First-principles data

Calculations on GaNiZr$_{4}$(1 0 0) surface in I422 (film 6.7 angstroms in thickness) with DFT (r2SCAN) yield a specific surface energy of 1.93 J/m^2. Calculations on a neutral vacant Ge site (Va$_{\mathrm{Ge}}$) in Dy$_{4}$Ge$_{6}$Ir$_{7}$ in Im$\bar{3}$m (34 atoms per supercell, pure elements as reference) with DFT (PBEsol) yield an energy of formation of 3.18 eV. Calculations on In10Sn4Bi in I4/m with PET-MAD-S 1.6 (machine-learned potential) yield a V/N of 31.2 A^3/atom. Calculations on neutral Cu on the Pt site (Cu$_{\mathrm{Pt}}$) (next to 4 Cu and 8 Pt) in CuPt$_{6}$Zr in P4/mmm (32 atoms per supercell, pure elements as reference) with PET-MAD-S 1.6 (machine-learned potential) yield an energy of formation of 0.10 eV. With hybrid DFT (HSE06), we obtain for S$_{2}$SiTe$_{3}$Y$_{6}$(1 0 0) surface in C2/m (film 10.0 angstroms in thickness) a DOS within ~0.2 eV of E$_{F}$ of 0.465 states/eV per atom. Calculations on Ag$_{2}$GeHgS$_{3}$Se(0 1 0) surface in Cm (film 4.0 angstroms in thickness) with hybrid DFT (HSE06) yield a computed E$_{gap}$ of 2.83 eV. With r2SCAN+SOC, we obtain for OsSbTa in F$\bar{4}$3m an average electron effective mass of 0.32 m₀. With hybrid DFT (HSE06), we obtain for the (100) surface of KFeAgF6 in C2 (11.8 Å film) a VBM depth below vacuum of 8.84 eV. With r2SCAN+D3(BJ), we obtain for a neutral vacant C site (Va$_{\mathrm{C}}$) (2-fold site) in H$_{8}$CdC$_{4}$N$_{6}$S$_{4}$ in P$\bar{1}$ (46-atom host supercell) a mean radial shift ⟨Δr⟩ of the defect's first neighbours (negative if inward) of -0.080 Å and a largest displacement of a host atom of 1.175 Å. Calculations on a (11$\bar{2}$0)-oriented surface of barium hexafluorotitanate (BaTiF$_{6}$) in R$\bar{3}$m (film 7.4 angstroms in thickness) with hybrid DFT (HSE06) yield an electron affinity of 3.71 eV. With HSEsol, we obtain for BiCY$_{3}$(10$\bar{1}$0) surface in P6$_{3}$/mmc (film 11.7 angstroms in thickness) (remark: doubtful: it includes the strain energy of another functional's geometry) a specific surface energy of 0.58 J/m^2. With WC, we obtain for Ca$_{2}$CsH$_{8}$Rb$_{3}$ in Amm2 (remark: doubtful: it includes the strain energy of another functional's geometry) a formation enthalpy of -0.35 eV per atom. Calculations on copper germanium selenide (Cu$_{2}$GeSe$_{3}$) in Cmc2$_{1}$ with hybrid DFT (HSE06) yield a V/N of 21.9 A^3/atom. In the lab, Cu2GeSe3 (Cc) shows a volume of 21.48 Å³/atom (293 K, diffraction). With DFT (r2SCAN), we obtain for C$_{7}$Cr$_{8}$P in C2 a DOS within ~0.4 eV of E$_{F}$ of 0.571 states/eV per atom and an enthalpy of mixing ΔH$_{mix}$ from the Cmcm end members CrP and CrC of 66.09 meV atom⁻¹. Calculations on Cd3STe2 in Imm2 with hybrid DFT (HSE06) yield a V/N of 31.7 A^3/atom. With DFT (r2SCAN), we obtain for a (0 1 0)-oriented surface of magnesium cyanamide (MgCN$_{2}$) in Pnma (film 8.1 angstroms in thickness) a VBM depth below vacuum of 5.55 eV.